Computed values

We ran PBE+U on monoclinic BaEuSnS$_{4}$ (space group P2$_{1}$/c, no. 14) and found that its magnetic moment is 1.00 μB per atom.

We ran TPSS on NbVSe4 (space group P-6m2) and found that its magnetic moment is 0.17 μB per atom.

We ran HSEsol on orthorhombic ZnFeNiO$_{4}$ (space group Imma, no. 74) and found that its magnetic moment is 0.00 μB per atom.

When orthorhombic TiOHCl (space group Pmm2, no. 25) (-0.8% (001) biaxial strain) is calculated with DFT (PBEsol), the magnetic moment is 0.24 μB per atom.

We ran DFT (PBE) on orthorhombic CdMnTe$_{2}$ (space group Cmmm, no. 65) (+2% (100) biaxial strain) and found that its magnetic moment is 0.00 μB per atom.

We ran DFT (PBE) on L12 PtFe$_{3}$ (space group Pm-3m, no. 221) and found that its magnetic moment is 2.13 μB per atom. Experimentally, it has a saturation moment per atom of 2.15 μB.

We ran PBE+U on Ba2TiVO6 (space group P4/mmm) and found that its magnetic moment is 0.10 μB per atom.

We ran DFT (PBEsol) on EuAl2 (space group Fd-3m) and found that its magnetic moment is 2.32 μB per atom.